DFT results

| compound | symmetry | system | functional | volume [Å³ per atom] | measured |
|---|---|---|---|---|---|
| trigonal Hf2ZrCN2 | P-3m1, #164 | ε_[0001] = +3%, uniaxial | DFT-PBEsol | 12.0 | - |
| rhombohedral LaGaO3 | R-3c | +1.5% biaxial strain in the (0001) plane | DFT-PBEsol | 11.9 | unstrained LaGaO3 (R-3c): volume 11.91 Å³/atom (diffraction) |
| monoclinic ordered CdS0.5Se0.5 | Cc, #9 | - | DFT-PBEsol | 26.5 | - |
| tetragonal bismuth tantalate | P-4m2, #115 | - | PET-OMAD-S (machine-learned potential) | 12.1 | BiTaO4 (Pnna): volume 13.72 Å³/atom (diffraction) |